Hf2Co3Si4 (P21/c) by MACE-MPA-0 (machine-learned potential) -> volume per atom 13.2 Å³/atom
FrLuS2 (P63/mmc), (11-20) surface, 7.9 Å film by HSE12 -> theoretical minimum direct band gap 3.441 eV
monoclinic iron monophosphide (FeP) (C2/m) by PET-OMat-S (machine-learned potential) -> compression modulus 193 GPa; vs measured: FeP (MnP-type orthorhombic, Pnma): bulk modulus 205 GPa (high-pressure diffraction)
A15 Nb3Si, manganese at the silicon position (MnSi), 25% Mn by LDA -> D(E) averaged from about 0.4 eV below to about 0.4 eV above E_F 0.890 states/eV per atom
Mo4S4Se3Te (Cm), neutral Se vacancy (site 1 of 3), 24-atom cell by r2SCAN+D3(BJ) (remark: doubtful) -> net spin magnetisation per cell 0.125 μB, largest local spin magnetic moment μ_spin 0.085 μB
trigonal Al6Zn2Rh (P31m), neutral aluminum vacancy (VAl) (13-fold site), 27-atom cell by r2SCAN -> D(E) averaged from about 0.4 eV below to about 0.4 eV above E_F 0.334 states/eV per atom
TaRu (Cmmm), (010) surface, 10.1 Å film by r2SCAN -> D(E) averaged from about 0.2 eV below to about 0.2 eV above E_F 0.759 states/eV per atom
hexagonal Ni4CaB (P6/mmm), aluminum at the boron position (AlB), 1 in 6 by PBEsol -> D(E) averaged from about 0.4 eV below to about 0.4 eV above E_F 0.860 states/eV per atom
Mg3Ga (Pm-3m), (111) surface, 12.4 Å film by v2-sregTM -> electron work function 3.80 eV
2H-niobium ditelluride, two-dimensional crystal, 3 layers by LDA -> energy of cleavage 0.44 J/m^2
AgAuYMg, (110) slab, about 7 Å thick by HSE06 -> D(E) averaged from about 0.2 eV below to about 0.2 eV above E_F 0.512 states/eV per atom
tetragonal CuFeHf2 (P4/mmm) by LDA -> magnetic moment per atom 0.02 μB/atom
BaSr5S3I6 (Cm) by r2SCAN+D3(BJ) -> volume per atom 37.9 Å³/atom
(11-20)-oriented rhombohedral Zn2Cd2S3Se surface (R3m), 6.0 Å film by HSE06 -> theoretical bandgap energy 2.85 eV
wadsleyite (Mg2SiO4) (Imma), Bi substituting for Mg (site 1 of 3), 1 in 8 by LDA (remark: doubtful: it includes the strain energy of another functional's geometry) -> energy of substitution 8.29 eV
GdPt2Si2 (P4/nmm), (100) surface, 4.2 Å film by HSEsol -> D(E) averaged from about 0.2 eV below to about 0.2 eV above E_F 0.387 states/eV per atom, spin polarization near E_F -13.54 %, largest local spin magnetic moment μ_spin 7.093 μB